Simulation summary

ordered Hg0.5Mg0.5S (P3m1, trigonal), uniaxially strained by -2% along [0001] / GW (G0W0 from PBE) / theoretical energy gap 1.41 eV
half-Heusler TmNiBi / WC / theoretical energy gap 0.00 eV
Sc3YIn2N6 (C2/m) / DFT (LDA) / theoretical energy gap 0.56 eV
Ba1 F6 Sn1 (R-3, rhombohedral) / HSE06@PBE / theoretical energy gap 7.74 eV
CaMg2Sb2 (P-3m1) / RPBE / theoretical energy gap 1.03 eV
Ba1 O6 Sr1 Zr2 (Amm2, orthorhombic), -0.5% biaxial strain parallel to (001) / DFT (LDA) / theoretical energy gap 3.26 eV
S1 Se1 W1 (Cm, monoclinic) / HSE06@PBE / theoretical energy gap 1.27 eV [measured: S1 Se1 W1 (P3m1): optical gap = 1.89 eV (film, 1 layer, 4 K, reflectance contrast and photoluminescence)]
WAs2 (P6222) / revTPSS / theoretical energy gap 0.00 eV
Cl1 In3 O4 (P4/mmm, tetragonal) / SCAN / theoretical energy gap 0.00 eV
AlTaO4 (Cmc21), at 10 GPa / DFT-PBEsol / theoretical energy gap 2.87 eV
Ag1 In1 Sn1 (Amm2, orthorhombic) / DFT-r2SCAN / theoretical energy gap 0.00 eV
ordered MoS0.5Se1.5 (P2/m, monoclinic) / HSE06@PBE / theoretical energy gap 1.24 eV
thortveitite-type In2Si2O7 / AM05 / theoretical energy gap 2.65 eV
HfZrVGeO8 (I-4) / DFT-PBEsol / theoretical energy gap 0.00 eV
Ge2 N4 Si1 (Cc, monoclinic), +3% biaxial strain parallel to (100) / DFT-PBEsol / theoretical energy gap 2.08 eV
SnC3 (P-4m2), +0.8% uniaxial strain along [001] / DFT-r2SCAN / theoretical energy gap 0.21 eV